1. W$_{2}$SeS$_{3}$ (space group #160): r²SCAN+rVV10 volume 18.8 Å³/atom
2. BaSrC$_{3}$ (space group #11): DFT-r2SCAN volume 19.0 Å³/atom
3. RbTiTe$_{2}$ (space group #166): DFT-PBEsol volume 30.1 Å³/atom
4. cobalt monoboride (CoB) (space group #63): DFT-r2SCAN volume 7.6 Å³/atom; vs experimental value: CoB (Pnma): volume = 7.86 Å³/atom (diffraction)
5. SrPtSi (space group #198): DFT-r2SCAN volume 23.0 Å³/atom
6. Zr$_{3}$Ir$_{2}$Au$_{3}$Cd (space group #8): DFT-r2SCAN volume 18.4 Å³/atom
7. Cs$_{2}$HgCd$_{2}$Te$_{4}$ (space group #72): r²SCAN+rVV10 volume 38.0 Å³/atom
8. TaOsAlGe (space group #129): DFT-r2SCAN volume 15.0 Å³/atom
9. MnTi$_{2}$O$_{6}$ (space group #60): DFT-r2SCAN volume 9.8 Å³/atom
10. Ca$_{3}$Au$_{4}$(BF$_{4}$)$_{2}$F$_{24}$ (space group #143): r²SCAN+rVV10 volume 14.7 Å³/atom
11. Sc$_{3}$W$_{2}$Si$_{4}$ (space group #62): DFT-r2SCAN volume 16.3 Å³/atom
12. ZnGaSnAs$_{3}$ (space group #44): r²SCAN+rVV10 volume 24.2 Å³/atom